Simulation summary

## ordered GaP0.8As0.2 (R3m), +1.6% uniaxial strain parallel to [1-100]
GGA-PBEsol results
mean lateral strain ε_lat: -0.356 %

## alpha-PbO2-type GeO2 (Pbcn)
GGA-PBE results
min. optical phonon freq. at Γ (imag. as negative): 176.9 1/cm
relative permittivity εr (electronic contribution, averaged over directions): 4.744
polarization-averaged long-wavelength refractive index: 2.178
measured: GeO2 (P42/mnm): electronic permittivity 4.1 (in the basal plane); GeO2 (quartz, P3121): refractive index 1.735

## Cu6GaPb (Pmm2)
PET-OMAD-S (machine-learned potential) results
remark: without LO-TO splitting
top zone-centre optical mode: 225 1/cm

## LiAg2VO4 (Pmn21)
PBE+U results
lattice parameter a: 6.373 angstrom
b: 6.287 angstrom
lattice parameter c: 5.541 angstrom

## B32 sodium thallide, +3% (110) biaxial strain
GGA-PBE results
average volume per atom: 29.5 A^3/atom
measured: unstrained NaTl (Fd-3m): volume 25.97 Å³/atom (diffraction)

## ordered GeS0.4Se0.4Te0.2 (R-3m)
PET-OMat-S (machine-learned potential) results
min. optical phonon freq. at Γ (imag. as negative): -122.4 1/cm

## ordered Mg0.5Hg0.5Te5 (C2/m)
r2SCAN+D3(BJ) results
remark: doubtful: it includes the strain energy of another functional's geometry
formation energy from the elements: -0.05 eV atom⁻¹

## Si3Ge2Sn (P3m1), +2% [1-100] uniaxial strain, lateral dimensions fixed
PW91 results
mean density of states in a window of roughly ±0.2 eV centred on EF: 0.045 states/eV per atom